Compound  Symmetry  System  lab value  Theory  Remark  Volume per atom [Å³/atom]
Hg2Mg6S7Se  P3m1  -  -  r²SCAN  -  23.9
Nb9Ta2  C2/m  -  -  PET-OMAD-S (machine-learned potential)  -  17.6
C7H7BrN2S  P-1  pressure: 2 GPa  C7H7BrN2S (P-1) at ambient pressure: volume = 11.90 Å³/atom (100 K, diffraction)  PET-OMat-S+D3(BJ) (machine-learned potential)  -  10.2
Mg2S2SnTe  I4/mmm  -  -  rMS-RPBEl  -  23.9
Cu2F12SiSn  P-1  -  -  r²SCAN  -  11.9
HfNZr2  Immm  -  -  r²SCAN  -  18.1
CaCoRuSiGe  P4mm  -  -  vdW-DF2  -  17.9
CuF6NiRb2  Fm-3m  -  -  GGA-PBEsol  doubtful  13.3